First-principles data

TlKO [C2/m, No. 12] was studied in vdW-DF2, where its theoretical bandgap equals 1.18 eV. A sheet of MoWSTe3 [Pmc2_1, No. 26] (2 layers) was studied in HSE06@PBE, where its theoretical bandgap equals 1.17 eV. In experiments on bulk MgSiO3 (enstatite, Pbca), the band gap is 8.8 eV (300 K, normal-incidence specular reflectance). Within HSE06@PBE, the (0001) face of akimotoite (MgSiO3) [R-3, No. 148] (9.1 Å film) is found to have a theoretical bandgap of 5.57 eV. Within PBEsol+D3(BJ), ordered CdTe0.25S0.75 [P-43m, No. 215] is found to have a theoretical bandgap of 0.81 eV. In the lab, TiBaO3 (Pm-3m) shows a band gap of 3.41 eV (thermal gap from high-temperature equilibrium conductivity (above 600 C), conductivity minimum vs PO2). Within rev-vdW-DF2, cubic TiBaO3 [Pm-3m, No. 221] is found to have a theoretical bandgap of 1.77 eV. a (001)-oriented rutile-type MgH2 surface (18.0 Å film) was studied in r2SCAN, where its theoretical bandgap equals 4.05 eV. Within HSE06@PBE, antifluorite Li2Se [Fm-3m, No. 225] is found to have a theoretical bandgap of 3.79 eV. Experiment gives In0.5Al0.5P (alloy, F-43m) a smallest direct gap of 2.69 eV (film, 5 K). Within HSE06@PBE, CuPt-ordered In0.5Al0.5P [R3m, No. 160] is found to have a theoretical bandgap of 2.09 eV.